* Au (Im-3m), (110) surface, 11.5 Å film: GGA-PBEsol work function 5.27 eV [observed: Au (fcc, Fm-3m): work function = 5.37 eV ((110) face)]
* W₂Ag(001) (Fmmm), 13.9 Å film: r²SCAN work function 5.83 eV
* TaVH(010) (Fdd2), 9.1 Å film: LDA work function 4.67 eV
* HfTiN₂(100) (P4/nmm), 9.4 Å film: GGA-PBEsol work function 3.05 eV
* CaSn(010) (Cmcm), 11.3 Å film: LDA work function 2.74 eV
* W3ReS6Se2 (Cm), sheet, 2 layers: PBE+D3(BJ) (remark: doubtful) work function 4.09 eV
* AuSn, (10-10) film, about 8 Å thick: GGA-PBEsol work function 4.26 eV
* MnP-type NiGe(100), 5.4 Å film: GGA-PBE work function 4.45 eV